When NbW3RuC5 (P3m1) is calculated with LDA, the mean density of states in a window of roughly ±0.2 eV centred on E_F is 0.279 states/eV per atom. When Ni3CuSn2 (P6/mmm) is calculated with HISS, the mean density of states in a window of roughly ±0.2 eV centred on E_F is 0.301 states/eV per atom. When Mn3FeRh2 (P4/mmm) is calculated with LAK, the mean density of states in a window of roughly ±0.2 eV centred on E_F is 0.930 states/eV per atom, the spin polarization P close to the Fermi level is 4.99 % and the highest spin moment of any atom is 3.774 μ_B. When YP2 (P6/mmm) is calculated with WC, the mean density of states in a window of roughly ±0.2 eV centred on E_F is 0.372 states/eV per atom and the Fermi velocity averaged over the Fermi surface is 9.399 10⁵ m/s. We ran HSE on CaAl3Ge (Cm) and found that its mean density of states in a window of roughly ±0.2 eV centred on E_F is 0.414 states/eV per atom. When SrAuCuSi2 (I-4m2) (+1.6% uniaxial strain along [001], other dimensions held) is calculated with MS0, the mean density of states in a window of roughly ±0.2 eV centred on E_F is 0.298 states/eV per atom, the strain energy is 2.084 meV per atom and the axial stress under uniaxial loading (tensile positive) is 2.812 GPa. We ran WC on YHf2N3 (P-3m1) (+1% uniaxial strain along [0001]) and found that its mean density of states in a window of roughly ±0.2 eV centred on E_F is 0.255 states/eV per atom. We ran vdW-DF-cx on SrCa2LaNi (P4/mmm) ((100) in-plane biaxial strain of -2.25%, no out-of-plane cell relaxation) and found that its mean density of states in a window of roughly ±0.2 eV centred on E_F is 0.767 states/eV per atom, its strain energy is 8.733 meV per atom and its mean biaxial stress (tension positive) is -1.874 GPa. When VPd (Pmma) (-0.75% uniaxial strain along [100]) is calculated with optPBE-vdW, the mean density of states in a window of roughly ±0.2 eV centred on E_F is 1.306 states/eV per atom, the Fermi velocity averaged over the Fermi surface is 2.623 10⁵ m/s, the strain energy is 0.606 meV per atom and the axial stress under uniaxial loading (tensile positive) is -1.869 GPa. We ran LDA on Nb2MoRu4Cu (P4/mmm) and found that its mean density of states in a window of roughly ±0.2 eV centred on E_F is 0.625 states/eV per atom. When Hf2RhCu3 (P4mm) (external pressure of 16 GPa) is calculated with WC, the mean density of states in a window of roughly ±0.2 eV centred on E_F is 0.487 states/eV per atom. We ran LDA (VWN) on β1-Cu3Al ((111) in-plane biaxial strain of +1%) and found that its mean density of states in a window of roughly ±0.2 eV centred on E_F is 0.268 states/eV per atom and its Fermi velocity averaged over the Fermi surface is 11.78 10⁵ m/s. We ran GGA-PBEsol on ScNb5 (Cmmm) and found that its mean density of states in a window of roughly ±0.2 eV centred on E_F is 1.529 states/eV per atom, its isotropic shear modulus μ (Hill approximation) is 25.41 GPa, its E_VRH is 72.04 GPa, its free-carrier plasma energy averaged over all directions is 5.268 eV, its ρ_0λ averaged over transport directions is 6.905 10⁻¹⁶ Ω m² and its ν_H is 0.418. We ran HSE06+D3(BJ) on HfZr2Se3Te3 (P3m1) (external pressure of 4.5 GPa) and found that its mean density of states in a window of roughly ±0.2 eV centred on E_F is 0.203 states/eV per atom. When Ta2HfMoP4 (P3m1) (in the Ta2NbMoP4 lattice) is calculated with LDA, the mean density of states in a window of roughly ±0.2 eV centred on E_F is 0.276 states/eV per atom. When Co2FeSi (Fm-3m) (-1.2% uniaxial strain along [001]) is calculated with HSE, the mean density of states in a window of roughly ±0.2 eV centred on E_F is 0.115 states/eV per atom, the spin polarization P close to the Fermi level is 100 %, the highest spin moment of any atom is 3.310 μ_B, the strain energy is 1.351 meV per atom and the axial stress under uniaxial loading (tensile positive) is -3.245 GPa. As measured, unstrained Co2FeSi (L2_1 full Heusler, Fm-3m) has an ordered moment of 2.6 μB (for Fe, 300 K, XMCD at L2). When RbCs2Bi (Fm-3m) is calculated with LDA (VWN)+SOC, the mean density of states in a window of roughly ±0.2 eV centred on E_F is 0.277 states/eV per atom and the Fermi velocity averaged over the Fermi surface is 1.906 10⁵ m/s. When NbIr3 (Pm-3m) ((001) in-plane biaxial strain of +0.75%) is calculated with HSE, the mean density of states in a window of roughly ±0.2 eV centred on E_F is 0.240 states/eV per atom, the Fermi velocity averaged over the Fermi surface is 8.117 10⁵ m/s, the strain energy is 3.383 meV per atom and the mean biaxial stress (tension positive) is 4.811 GPa. We ran SCAN on ordered Zr0.5Hf0.5Ru (Fm-3m) (in the ZrNbRu2 lattice) and found that its mean density of states in a window of roughly ±0.2 eV centred on E_F is 0.177 states/eV per atom and its Fermi velocity averaged over the Fermi surface is 5.298 10⁵ m/s. When Ti3MoRh2 (P4/mmm) is calculated with HSE, the mean density of states in a window of roughly ±0.2 eV centred on E_F is 0.464 states/eV per atom. When Nb5Cr (Cmmm) ((010) in-plane biaxial strain of -3.6%) is calculated with LDA (remark: doubtful: the average over energy may be far from the value at the Fermi level itself, and can even change the other way), the mean density of states in a window of roughly ±0.2 eV centred on E_F is 1.248 states/eV per atom. We ran r²SCAN on AgCuPS4 (I-4) and found that its mean density of states in a window of roughly ±0.2 eV centred on E_F is 0.646 states/eV per atom. When LaZnSi (P-6m2) ((0001) in-plane biaxial strain of +1%) is calculated with r2SCAN+rVV10, the mean density of states in a window of roughly ±0.2 eV centred on E_F is 0.650 states/eV per atom, the Fermi velocity averaged over the Fermi surface is 3.503 10⁵ m/s, the strain energy is 2.775 meV per atom and the mean biaxial stress (tension positive) is 1.906 GPa. We ran HSE on Mg3TaRh4 (R-3m) and found that its mean density of states in a window of roughly ±0.2 eV centred on E_F is 0.242 states/eV per atom.